Calculated properties

Calculations on Ca2PtAu3 in R-3m (on the lattice of Ca2PtNi3) with r2SCAN yield a ρ(300 K) of 14.7 micro-ohm cm.
With r2SCAN, we obtain for SnAgMg in F-43m, #216 a ρ(300 K) of 7.7 micro-ohm cm.
Calculations on Ti3RhZn2 in P4mm with PBEsol yield a ρ(300 K) of 80.5 micro-ohm cm.
With r2SCAN, we obtain for Mo4WNb in Cmm2, #35 a ρ(300 K) of 6.3 micro-ohm cm.
With r2SCAN, we obtain for Ga2Cu2ScCa in P-3m1, #164 a ρ(300 K) of 17.5 micro-ohm cm.
With PBEsol, we obtain for ZrSc4N4 in I4/m, #87 a ρ(300 K) of 22.9 micro-ohm cm.
Calculations on Zn2AgV in P4/mmm, #123 (lattice fixed to that of VAgAl2) with r2SCAN yield a ρ(300 K) of 25.2 micro-ohm cm.
With PBEsol, we obtain for AlPt7 in Fm-3m, #225 (lattice fixed to that of Ir7Al) a ρ(300 K) of 10.4 micro-ohm cm.
Calculations on ZnAg2MgBa in Imm2, #44 with PBEsol yield a ρ(300 K) of 17.3 micro-ohm cm.
Calculations on In2Ni6N in Fm-3m, #225 with r2SCAN yield a ρ(300 K) of 13.8 micro-ohm cm.
Calculations on HfAgIn in P63/mmc with PBEsol yield a ρ(300 K) of 33.7 micro-ohm cm.
With PBEsol, we obtain for AlVNb6 in Pm-3, #200 a ρ(300 K) of 80.0 micro-ohm cm.
With PBEsol, we obtain for GaAgSrN in P4/nmm, #129 (lattice fixed to that of SrCuGaN) a ρ(300 K) of 21.2 micro-ohm cm.
With PBEsol, we obtain for Al4CuMo in P4/mmm, #123 a ρ(300 K) of 23.4 micro-ohm cm.
Calculations on AuZn in R-3m, #166 ((2,2) superlattice) with r2SCAN yield a ρ(300 K) of 9.3 micro-ohm cm. When AuZn (Pm-3m) is measured, the resistivity is 7.9 μΩ cm (298 K).
With PBEsol, we obtain for Ga2Zn2CaBa in P-3m1, #164 a ρ(300 K) of 36.9 micro-ohm cm.
With PBEsol, we obtain for Sc2N in P-3m1, #164 a ρ(300 K) of 30.8 micro-ohm cm.
With r2SCAN, we obtain for Sc4HfRu in P4/mmm a ρ(300 K) of 92.2 micro-ohm cm.
With r2SCAN, we obtain for ordered TiIn0.5Ga0.5 in P4/mmm, #123 (lattice fixed to that of Ti2InAl) a ρ(300 K) of 18.9 micro-ohm cm.
With r2SCAN, we obtain for Al5RhRu4 in P4/m, #83 a ρ(300 K) of 9.4 micro-ohm cm.
With r2SCAN, we obtain for NbTaSi3C5 in P3m1, #156 (pressure: 1.5 GPa) a ρ(300 K) of 167.7 micro-ohm cm.
Calculations on MoHfTa2P4 in P3m1, #156 with r2SCAN (remark: doubtful) yield a ρ(300 K) of 47.7 micro-ohm cm.
Calculations on InPt2Sr2 in Immm, #71 with PBEsol yield a ρ(300 K) of 23.7 micro-ohm cm.
Calculations on Heusler SnPd2Sc in Fm-3m, #225 (+2% axial strain in the [001] direction) with r2SCAN yield a ρ(300 K) of 48.5 micro-ohm cm. Experiment gives unstrained SnPd2Sc (Fm-3m) a resistivity of 86.38 μΩ cm (polycrystal, 300 K, ac van der Pauw four-probe).
With PBEsol, we obtain for Mo2CSi in Imm2, #44 (remark: doubtful: the cells may differ in a second way, such as a distortion that only some of them made, so their differences needn't come from the stated change) a ρ(300 K) of 39.7 micro-ohm cm.
With PBEsol, we obtain for BaAu2Ga in R-3m a ρ(300 K) of 26.5 micro-ohm cm.
Calculations on Al3NiCa3Si2 in P-62m, #189 with r2SCAN yield a ρ(300 K) of 37.6 micro-ohm cm.
With r2SCAN, we obtain for GaNi2Ge in P6_3/mmc, #194 a ρ(300 K) of 14.3 micro-ohm cm.
With PBEsol, we obtain for ZnCu2Au in I-4m2, #119 a ρ(300 K) of 4.1 micro-ohm cm.
With r2SCAN, we obtain for AlTiSi in P-62m, #189 (lattice fixed to that of ScAlSi) a ρ(300 K) of 147.7 micro-ohm cm.
With r2SCAN, we obtain for AlZr in P4/nmm a ρ(300 K) of 31.8 micro-ohm cm. Measurements on AlZr (Cmcm) find a resistivity of 105 μΩ cm (293 K).
Calculations on In2AlBaGe in Imm2, #44 with PBEsol yield a ρ(300 K) of 35.2 micro-ohm cm.